Calculated properties

With HSE06, we obtain for a neutral C interstitial in Zr2Ta2MoC5 (C2/m, monoclinic) (30-atom supercell) an electronic density of states near the Fermi level (within about 0.4 eV) of 0.259 states/eV per atom.
Calculations on a Co substitutional on Si in Fe2Al3Si (Fd-3m, cubic) (1 out of 4) with HSE06 yield an electronic density of states near the Fermi level (within about 0.4 eV) of 0.270 states/eV per atom, a spin polarization P close to the Fermi level of 6.20 %, a cell spin magnetic moment of 16.65 Bohr magnetons and a largest local spin magnetic moment μ_spin of 2.354 Bohr magnetons.
With vdW-DF2, we obtain for MoAl12 (Im-3) an electronic density of states near the Fermi level (within about 0.4 eV) of 0.365 states/eV per atom.
Calculations on a neutral In monovacancy (next to 3 Ca, 6 In and 3 Pd) in CaPdIn4 (P21/m, monoclinic) (24-atom supercell) with HSE06 yield an electronic density of states near the Fermi level (within about 0.4 eV) of 0.369 states/eV per atom.
Calculations on AuSnSb (P3m1, trigonal) with HSE06 yield an electronic density of states near the Fermi level (within about 0.4 eV) of 0.405 states/eV per atom.
With r²SCAN, we obtain for a neutral As-on-S antisite (site 1 of 2) in Y6BiAs2S3 (P-1) (36-atom cell) an electronic density of states near the Fermi level (within about 0.4 eV) of 0.308 states/eV per atom.
With HSE12, we obtain for CsCl-type VRu an electronic density of states near the Fermi level (within about 0.4 eV) of 1.042 states/eV per atom.
With WC, we obtain for ScIrBi (F-43m, cubic) an electronic density of states near the Fermi level (within about 0.4 eV) of 0.813 states/eV per atom.
With r²SCAN, we obtain for Pd2SnP (Pnma, orthorhombic) an electronic density of states near the Fermi level (within about 0.4 eV) of 0.276 states/eV per atom.
Calculations on a La substitutional on Sr in Sr2PdIn2Sn4 (I4/mmm, tetragonal) (1 out of 8) with BEEF-vdW yield an electronic density of states near the Fermi level (within about 0.4 eV) of 0.496 states/eV per atom.
Calculations on HfPdIn2 (P4/mmm, tetragonal) with PBEsol yield an electronic density of states near the Fermi level (within about 0.4 eV) of 0.417 states/eV per atom.
With rev-vdW-DF2, we obtain for NbCr2S6 (C2/m) an electronic density of states near the Fermi level (within about 0.4 eV) of 0.529 states/eV per atom, a spin polarization P close to the Fermi level of 40.60 % and a largest local spin magnetic moment μ_spin of 2.339 Bohr magnetons.
Calculations on Ag2GeTe3 (Cm, monoclinic) with r²SCAN yield an electronic density of states near the Fermi level (within about 0.4 eV) of 0.256 states/eV per atom.
Calculations on Sc4Li2Al3Ga (Amm2) with PBEsol yield an electronic density of states near the Fermi level (within about 0.4 eV) of 0.752 states/eV per atom, a highest phonon frequency at q = 0 for the cell used in the calculation of 443.9 cm^-1 and an excess enthalpy over a mechanical mixture of P4/mbm Sc2LiGa2 and P4/mbm Sc2LiAl2 of 0.913 meV atom⁻¹.
Calculations on neutral Ta on the W site in Ta2V3W (R-3m, rhombohedral) (24-atom supercell) with mBEEF yield an electronic density of states near the Fermi level (within about 0.4 eV) of 0.886 states/eV per atom.
With LDA+SOC, we obtain for NpP (Pm-3m, cubic) an electronic density of states near the Fermi level (within about 0.4 eV) of 2.370 states/eV per atom, a largest local spin magnetic moment μ_spin of 3.049 Bohr magnetons and a largest absolute orbital contribution to an atom's magnetic moment of 2.337 Bohr magnetons. As measured, NpP (Fm-3m) has an ordered moment of 2.2 μB (for Np).